DFT results

CaLaNi2As2 (P-3m1) was studied in SevenNet-0 (machine-learned potential) (remark: without LO-TO splitting), where its highest phonon wavenumber at q = 0 (without LO–TO splitting) equals 217 cm⁻¹. Within GGA-PBEsol, TaNbCo2Ge2 (P-4m2, No. 115) is found to have a highest Γ-point phonon frequency of the simulation cell of 314.8 cm⁻¹. BaS3 (Aea2) was studied in r²SCAN, where its cell volume per atom equals 28.6 Å³ per atom. Experiment gives BaS3 (P21212) a volume of 24.16 Å³/atom (diffraction). Within SevenNet-l3i5 (machine-learned potential), Hf4SnPbAs6 (I-42m, No. 121) (+0.8% biaxial strain in the (100) plane) is found to have a strain energy of 1.764 meV per atom and an avg. in-plane stress (+ = tension) of 1.710 GPa. TiMo5Ge2 (P-4m2, No. 115) was studied in PBEsol+DMFT, where its calculated band gap equals 0.00 eV. ordered W0.25Mo0.75Se2 (P-6m2, No. 187) (-0.75% uniaxial strain along [11-20]) was studied in r²SCAN+rVV10, where its cell volume per atom equals 20.6 Å³ per atom. Within r²SCAN0, ordered InAs0.2Sb0.8 (I-4m2, No. 119) is found to have a calculated band gap of 0.69 eV. Within LDA (VWN), NbIrCo (P63/mmc) is found to have a DOS near EF (about ±0.2 eV) of 0.793 states/eV per atom. Within r²SCAN+D3(BJ), Mg2AsSbO6 (R-3, No. 148) is found to have a calculated smallest valence-to-conduction band gap at the same k-point of 2.418 eV. CsRbIn2Br6 (Cm, No. 8) was studied in GGA-PBEsol (remark: doubtful), where its hole effective mass (harmonic mean over directions) equals 1.522 m₀. Within DD-r²SCANH, gallium(III) nitride (+2% biaxial strain in the (10-10) plane, other dimensions held) is found to have a calculated band gap of 3.09 eV. Experiment gives unstrained GaN (wurtzite, P63mc) a band gap of 3.4 eV (at Γ). Within r²SCAN, Heusler Co2FeSi (+2.25% biaxial strain in the (001) plane) (remark: doubtful) is found to have a spin polarization around the Fermi energy of 71.69 %.